Calculated properties

[PBE] CeYIr6B4 (No. 191): DOS near EF (about ±0.4 eV) = 0.629 states/eV per atom, spin polarization near EF = 14.47 %, highest spin magnetic moment among all atomic sites = 0.199 Bohr magnetons
[PBE+D3(BJ)] Ag2HgSi (No. 216): cell volume per atom = 18.1 Å³ per atom
[SevenNet-l3i5+D3(BJ) (machine-learned potential)] HfSiC2 (R3m), -3% biaxial strain in the (0001) plane: energy difference ΔE with respect to the unstrained lattice = 26.99 meV/atom, mean in-plane normal stress in the tension-positive convention = -11.42 GPa
[PBE] In3AlGa2P3As3 (No. 157), P31m site ordering, fraction of unlike pairs = 33%: relative energy taking the P31m atomic ordering with 67% unlike-species pairs as zero = -0.542 meV/atom
[vdW-DF-C09] Hf2GeSiO8 (No. 12): directionally averaged hole effective mass (harmonic mean) = 1.713 m_0
[PBE0] Sr2SnTiO6 (Pmm2): computed band gap = 4.41 eV
[PBEsol] Ga2AlSb3 (No. 156): computed band gap = 0.21 eV
[PBE] RbCaNi4As4 (No. 123): cell volume per atom = 19.3 Å³ per atom
[MACE-MPA-0 (machine-learned potential)] CoFeNi2 (P4mm), -1% uniaxial strain along [001]: cell volume per atom = 11.2 Å³ per atom
[PBE0] zirconium titanate (No. 115): computed band gap = 4.58 eV [measured: ZrTiO4 (alloy, Pbcn): band gap 3.65 eV (diffuse reflectance at room temperature)]
[PBE] WMoTe4, free-standing 2D crystal: VBM depth below vacuum = 4.79 eV
[PBE] Nd5CoBi9 (No. 85): cell volume per atom = 31.2 Å³ per atom